Calculated properties

* (0 0 1)-oriented bcc potassium metal surface, 5.2 Å film: AM05 work function Φ 2.10 eV; vs measured: K (Im-3m): work function 2.25 eV (approximate, photoelectric threshold)
* monoclinic ordered Ga0.5Al0.5As0.25P0.75 (space group Pm): GGA-PBEsol mass density 3.591 g/cm3, mean NN distance 2.369 Å, a-axis lattice constant 6.390 Å, length of lattice vector b 3.889 Å, c-axis length 6.722 Å, lattice parameter β (conventional cell) 90.04 degrees
* (11-20)-oriented rhombohedral ordered Mg0.5Hg0.5Se surface (space group R3m), 10.7 Å film: HSE06@PBE electron affinity (EA) 4.30 eV
* Zn6Se2STe3 (space group P31m): vdW-DF-cx (remark: doubtful: the gap is so narrow that the bands may be inverted) mh* (harmonic average over directions) 0.179 m_0
* rhombohedral ordered InP0.5Sb0.5 (space group R3m): GGA-PBE N(E) within ~0.4 eV of EF 0.058 states/eV per atom
* (10-10)-oriented hexagonal lithium zinc antimonide surface, 15.5 Å film: GGA-PBE theoretical band gap 0.33 eV
* Na2H6SnO6 (space group R-3), sheet, 2 layers: PBE+D3(BJ) E_vac − E_VBM 5.77 eV
* rhombohedral Li2Si (space group R-3m), neutral vacancy on the Li sublattice (13-fold site), 24-atom cell: revPBE N(E) within ~0.4 eV of EF 0.189 states/eV per atom
* hexagonal Mo3CrN4 (space group P-6m2): GGA-PBE (remark: doubtful) a-axis lattice constant 2.818 Å, c-axis length 11.17 Å, mass density 8.553 g/cm3, mean NN distance 2.115 Å, closest atom–atom distance 2.058 Å
* δ-dinickel silicide: GGA-PBEsol a-axis lattice constant 4.915 Å, length of lattice vector b 3.700 Å, c-axis length 7.008 Å, mass density 7.582 g/cm3, mean NN distance 2.301 Å, closest atom–atom distance 2.291 Å; vs measured: a = 4.99, b = 3.72, c = 7.06 Å (diffraction, on the paper's own axes), density 7.4 g/cm³ (300 K)
* (0 0 1)-oriented monoclinic NiSeS surface (space group P21/c), 5.7 Å film: optB88-vdW work function Φ 5.21 eV
* hexagonal WC (space group P-6m2), B substituting for C, under -3% of biaxial strain in the (0001) plane, 1 in 18: GGA-PBE a-axis lattice constant 2.836 Å, c-axis length 2.890 Å, average bond length at the dopant site (6 nearest neighbors) 2.198 Å, ΔV/V (per-atom volumes) 0.305 %